DFT results

[DFT (PBEsol)] Rb₂KNaPb₄Sb₄ (Cm): heat of formation = -0.25 eV/atom
[r²SCAN+rVV10] In₆Al₂P₅As₃ (P1), iron dopant on an aluminum site (Fe_Al) (next to 2 As and 2 P), 1 in 4: total spin moment m_s of the cell = 5 Bohr magnetons, largest atomic spin magnetic moment = 3.626 Bohr magnetons
[BEEF-vdW] intermetallic CoCu₅Sn₆ (R3̄), (112̄0) face, 3.5 Å film (remark: doubtful: it includes the strain energy of another functional's geometry): E_surf = 0.72 J/m²
[r²SCAN+D4] CdZn₂O₃ (cadmium zinc oxide) (I4̄m2), (100) face, 6.6 Å film: EA = 4.71 eV
[AM05] MgCuP (P63mc) (remark: doubtful: it includes the strain energy of another functional's geometry): heat of formation = -0.36 eV/atom
[SevenNet-l3i5 (machine-learned potential)] Ba₃Ti₂O₆ (barium titanium oxide) (I4/mmm): heat of formation = -2.82 eV/atom
[MACE-MPA-0 (machine-learned potential)] Hf6PtP2 (P-62m): stiffness matrix element C44 = 86.38 GPa, ν_VRH = 0.320, longitudinal wave velocity of the polycrystalline aggregate = 4.216 km s⁻¹, polycrystalline transverse sound velocity = 2.169 km s⁻¹, elastic Debye temperature θ_D = 273.0 K
[HSE06 hybrid DFT] In₆N₅As (P31m), neutral arsenic self-interstitial (Asᵢ), 36-atom cell, from the pure elements: E_form = 3.88 eV
[DFT (PBEsol)] BiAsS₃ (Pnma), (010) face, 7.5 Å film: E_surf = 0.38 J/m²
[TPSS] CdHgO₂ (cadmium mercury oxide) (R3̄m), (112̄0) face, 7.0 Å film (remark: doubtful: it includes the strain energy of another functional's geometry): E_surf = 0.39 J/m²
[DFT (PBEsol)] akimotoite (MgSiO3) (R-3), Y substituting for Mg, 1 in 8: substitution energy = 2.94 eV
[r²SCAN+rVV10] TiMo2TaS8 (P-6m2), Se substituting for S (site 1 of 4), 4.17% Se: density of states within about 0.4 eV of the Fermi energy = 0.297 states/eV per atom
[r²SCAN+rVV10] ScFe₆Ge₄ (scandium iron germanide) (R3̄m), (0001) face, 6.5 Å film (remark: not the ground state): density of states within about 0.2 eV of the Fermi energy = 0.614 states/eV per atom, spin polarization near E_F = -5.03 %, largest atomic spin magnetic moment = 2.933 Bohr magnetons
[WC] intermetallic Nb₂RhAl₃ (P6₃/mmc), neutral niobium on the rhodium site (Nb_Rh), 36-atom cell, from the pure elements (remark: doubtful: it includes the strain energy of another functional's geometry): E_form = 2.87 eV
[HSE06 hybrid DFT] BaHfP2O8 (C2/m), As substituting for O (site 3 of 3), 1 in 32: unit-cell parameter a = 8.719 angstrom, lattice parameter b = 5.346 angstrom, cell parameter along the c axis = 8.044 angstrom, avg. dopant–NN distance = 2.221 angstrom, relative change in mean atomic volume = 3.427 %
[HSE06 hybrid DFT] Ga₂Al₃PAs₄ (R3m), neutral arsenic on the phosphorus site (As_P), 70-atom cell: average outward relaxation of the first-neighbor shell around the defect = 0.064 angstrom, maximum change in position of a host atom = 0.069 angstrom
[r2SCAN meta-GGA] intermetallic LaCuIn₃ (I4mm), (100) face, 9.0 Å film: work function Φ = 4.02 eV
[r2SCAN meta-GGA] intermetallic Sc₂RuNi (Fm3̄m), (110) face, 6.7 Å film: work function Φ = 4.07 eV
[optB88-vdW] LiNi₂Si (lithium nickel silicide) (Fm3̄m): density of states within about 0.2 eV of the Fermi energy = 0.562 states/eV per atom, Fermi velocity averaged over the Fermi surface = 5.276 10⁵ m/s
[r2SCAN meta-GGA] 2H-barium nickelate, germanium dopant on an oxygen site (Ge_O), 1 in 18: cell parameter along the c axis = 4.994 angstrom, average distance from the dopant site to its 2 nearest neighbors = 1.775 angstrom, relative change in mean atomic volume = 3.568 %
[r²SCAN+SOC] Zr₂AuGe₂ (zirconium gold germanide) (P4/mbm), (100) face, 6.8 Å film: work function Φ = 3.43 eV
[MS1] intermetallic Sc₄HfCu₅ (P4/mmm), (101) face, 9.4 Å film: calculated band gap = 0.00 eV
[r2SCAN meta-GGA] intermetallic Ba₅Ag₂Sn (Fmmm), zinc dopant on a silver site (Zn_Ag), 1 in 8: unit-cell parameter a = 12.80 angstrom, lattice parameter b = 12.78 angstrom, cell parameter along the c axis = 16.10 angstrom, avg. dopant–NN distance = 2.712 angstrom, relative change in mean atomic volume = 0.057 %
[MACE-MPA-0 (machine-learned potential)] TaSnSe2 (P-6m2): softest optical mode frequency at q = 0 (negative if unstable) = 26.41 cm⁻¹
[r2SCAN meta-GGA] CaV₂O₅ (calcium vanadium oxide) (Pmmn), scandium dopant on a vanadium site (Sc_V), 1 in 8 (remark: doubtful: the moment doesn't fit the electron count, so bands are partly filled on this k-mesh): total spin moment m_s of the cell = 0.594 Bohr magnetons, largest atomic spin magnetic moment = 0.756 Bohr magnetons
[r2SCAN meta-GGA] Mo₂CrRuN₄ (molybdenum chromium ruthenium nitride) (P3m1), (112̄0) face, 4.2 Å film: E_surf = 2.25 J/m²
[r²SCAN+SOC] HfTa₃C₂ (hafnium tantalum carbide) (P3̄m1), zirconium dopant on a hafnium site (Zr_Hf), 1 in 6: density of states within about 0.4 eV of the Fermi energy = 0.464 states/eV per atom
[DD-PBE0] Mg₂Cd₃Se₅ (magnesium cadmium selenide) (I4̄m2), bismuth dopant on a selenium site (Bi_Se) (site 1 of 3), 1 in 25: calculated occupied-unoccupied gap = 0.917 eV, total spin moment m_s of the cell = 1 Bohr magnetons, largest atomic spin magnetic moment = 0.285 Bohr magnetons
[r2SCAN meta-GGA] hafnia (Pmn2₁): calculated band gap = 4.33 eV; vs experimental value: HfO2 (P21/c): band gap = 5.9 eV
[EAM (force field)] intermetallic Mo₂WPt₁₂ (I4/m): stiffness matrix element C44 = 62.49 GPa, ω_max(Γ) of the simulation cell = 169.2 cm⁻¹, formation energy referenced to the I4/m phases of MoPt₄ and WPt₄ = -0.640 meV per atom, ν_VRH = 0.410, longitudinal wave velocity of the polycrystalline aggregate = 3.879 km s⁻¹, polycrystalline transverse sound velocity = 1.516 km s⁻¹
[r²SCAN+SOC] TiMo₂AlC₂ (titanium molybdenum aluminum carbide) (P6₃/mmc): density of states within about 0.4 eV of the Fermi energy = 0.429 states/eV per atom
[MS2] Zr₃PdAl₃Ge₂ (zirconium palladium aluminum germanide) (P31m), zinc dopant on a germanium site (Zn_Ge), 1 in 6 (remark: doubtful: it includes the strain energy of another functional's geometry): substitution energy = 0.44 eV